Calculated properties

| crystal | symmetry | case | method | remark | result | expt. |
|---|---|---|---|---|---|---|
| Fe1 O3 Y1 | Imma, No. 74 | - | MACE-MPA-0 (machine-learned potential) | - | θ_D from elastic constants 491.9 K | - |
| Ag3 Au2 Mg2 Pd5 | Cm, No. 8 | - | LAK | - | electronic DOS in a window of about ±0.4 eV centered on the Fermi energy 0.318 states/eV per atom | - |
| TiTaCr2C4 | R-3m | on the lattice of ZrTaCr2C4 | PBEsol | doubtful | magnetic moment per atom 0.4 μB/atom | - |
| Pd2AuMg | P42/mmc | +1.5% uniaxial strain along [110] | SCAN | - | electronic DOS in a window of about ±0.4 eV centered on the Fermi energy 0.291 states/eV per atom | - |
| SrPb4O5 | C2/m | - | MACE-MPA-0 (machine-learned potential) | - | enthalpy of formation -1.5 eV/atom | - |
| N | R-3c | at 1 GPa | evGW0@r2SCAN | - | calculated minimum direct band gap 13.82 eV | N2 (Pa-3): optical gap = 8.5 eV (film, 6 K, VUV absorption) |
| Si6 V2 W1 | C222, No. 21 | - | HSE06 | - | calculated bandgap 0.0 eV | - |
| F4 Ni1 Sr1 | Cmcm, No. 63 | lattice parameters set to SrHgF₄ values | HSE06 | - | magnetic moment per atom 0.3 μB/atom | - |